## tetragonal calcium nickel arsenide (CaNi<sub>2</sub>As<sub>2</sub>) (space group I4/mmm, no. 139)
r2SCAN+rVV10 results
ΔE<sub>f</sub>: -0.74 eV/atom

## AlSbO2F4 (space group P21/c)
DFT-r2SCAN results
incompressibility: 59 GPa

## hexagonal vanadium beryllium boride (V<sub>2</sub>BeB<sub>6</sub>) (space group P6/mmm, no. 191)
DFT-PBE results
magnetic moment: 0.00 μB/atom

## rhombohedral lanthanum orthoferrite (LaFeO<sub>3</sub>) (space group R-3, no. 148)
r2SCAN+U results
incompressibility: 140 GPa
measured: LaFeO3 (Pnma): bulk modulus 175 GPa (powder, 110 K, high-pressure neutron diffraction to 6.4 GPa)

## two-layer pseudowollastonite (CaSiO3) (space group C2/c)
G0W0 with the Bethe-Salpeter equation (from r2SCAN) results
computed E<sub>g</sub>^opt (G0W0+BSE): 7.17 eV
energy of the lowest-lying direct excitonic state at the G₀W₀+BSE level: 7.22 eV
computed exciton binding energy E<sub>b</sub> accounted for in the optical band gap: 0.77 eV

## CsPdF3 (space group R-3m), transition: Curie
r2SCAN linear response results
MFA Curie temperature from linear-response J<sub>ij</sub>: 766 K
linear-response Curie–Weiss temperature Θ<sub>CW</sub>: -402 K
magnon bandwidth from linear-response theory: 344 meV

## orthorhombic barium lanthanum cobalt oxide (Ba<sub>2</sub>La<sub>2</sub>Co<sub>4</sub>O<sub>11</sub>) (space group Pmmm, no. 47)
r2SCAN+U results
magnetic moment: 0.00 μB/atom

## BaBe2N2 (space group I4/mcm)
DFT-HSE06 results
ΔE<sub>f</sub>: -1.03 eV/atom

## monoclinic sodium magnesium cadmium phosphide (NaMgCd<sub>3</sub>P<sub>3</sub>) (space group P2<sub>1</sub>/m, no. 11)
DFT-PBEsol results
ρ: 4.53 g cm⁻³

## hexagonal hafnium cobalt germanide (HfCo<sub>6</sub>Ge<sub>6</sub>) (space group P6/mmm, no. 191)
DFT-r2SCAN results
magnetic moment: 0.00 μB/atom

## hexagonal strontium phosphide (SrP) (space group P-62m, no. 189)
DFT-PBE results
volume per atom: 28.6 Å3/atom
measured: volume 28.14 Å³/atom (diffraction)

## HfW2O8 (space group P-3m1)
DFT-PBE results
ΔE<sub>f</sub>: -2.52 eV/atom

## hexagonal potassium zinc arsenide (KZnAs) (space group P6<sub>3</sub>/mmc, no. 194)
HSEsol results
volume per atom: 25.8 Å3/atom
measured: volume 26.43 Å³/atom (diffraction)

## monoclinic diphosphorus tetroxide (P<sub>4</sub>O<sub>8</sub>) (space group C2/c, no. 15)
r2SCAN+rVV10 results
volume per atom: 13.2 Å3/atom

## CaGeO3 (space group R-3)
DFT-HSE06 results
computed electronic band gap: 5.78 eV

## NaLiMn3S4 (space group P-42m)
DFT-r2SCAN results
ΔE<sub>f</sub>: -1.22 eV/atom

## Sr2Mn2RhSb4 (space group P4mm)
DFT-r2SCAN results
volume per atom: 25.9 Å3/atom

## hexagonal calcium europium hydride (CaEu<sub>2</sub>H<sub>6</sub>) (space group P-62m, no. 189)
DFT-r2SCAN results
ΔE<sub>f</sub>: -0.68 eV/atom

## CeSi (space group P4/mmm)
DFT-r2SCAN results
ΔE<sub>f</sub>: -0.51 eV/atom

## monoclinic intermetallic NaCaRh<sub>2</sub>In<sub>2</sub> (space group P2<sub>1</sub>/m, no. 11)
DFT-r2SCAN results
incompressibility: 68 GPa

## TaReRu2 (space group Fm-3m)
DFT-r2SCAN results
largest atomic magnetic moment: 1.05 μB
magnetic polarization J: 0.57 T
abs(P(E<sub>F</sub>)): 54 %
energy of the lowest non-ferromagnetic order relative to the ferromagnetic state: 39 meV per magnetic atom

## monoclinic silver gold fluoride (AgAuF<sub>5</sub>) (space group C2/c, no. 15)
DFT-r2SCAN results
ρ: 5.79 g cm⁻³
energy above the convex hull of competing phases: 14 meV per atom
cohesive energy per atom: 2.77 eV/atom

## rhombohedral cadmium indium gallium sulfide (CdInGaS<sub>4</sub>) (space group R3m, no. 160)
HSE06+D3 results
ΔE<sub>f</sub>: -0.71 eV/atom

## LuRhSn (space group P-62m)
DFT-PBE results
volume per atom: 20.5 Å3/atom

## orthorhombic uranium borocarbide (UBC) (space group Pnma, no. 62), compare: structure
PBE against the same structure results
ΔE<sub>PBE</sub> relative to the trial's reported lower-energy structure: 21 meV per atom

## rhombohedral lanthanum aluminum oxide (space group R-3c, no. 167)
DFT-PBE results
magnetic moment: 0.00 μB/atom

## VFe2BeAs (space group P4/nmm)
the learned potential PET-OMATPES, at its own relaxed structure and not DFT's results
MLIP-relaxed volume: 12.13 Å3/atom
E<sub>form</sub> (relaxed and evaluated with an ML potential): -0.210 eV/atom
energy above hull after MLIP-only relaxation: 110 meV per atom

## hexagonal intermetallic LaPtCu (space group P6<sub>3</sub>/mmc, no. 194)
PBEsol, Reuss's bound at 300 K results
PBEsol Reuss bulk modulus K<sub>R</sub> at room temperature: 88.9 GPa

## LaMo4N5 (space group P4/mmm), no spin
DFT-r2SCAN results
ΔE<sub>f</sub>: -0.81 eV/atom

## MgMoN2 (space group P63/mmc)
DFT-r2SCAN results
ρ: 6.38 g cm⁻³
energy above the convex hull of competing phases: -228 meV per atom
cohesive energy per atom: 5.30 eV/atom

## tetragonal Tl<sub>5</sub>Te<sub>2</sub>I (space group I4/mcm, no. 140)
r2SCAN+rVV10 results
ρ: 8.49 g cm⁻³
energy above the convex hull of competing phases: -34 meV per atom
cohesive energy per atom: 2.73 eV/atom

## orthorhombic Rb<sub>5</sub>AgO<sub>2</sub>(CO<sub>3</sub>) (space group Pmm2, no. 25)
DFT-r2SCAN results
magnetic moment: 0.00 μB/atom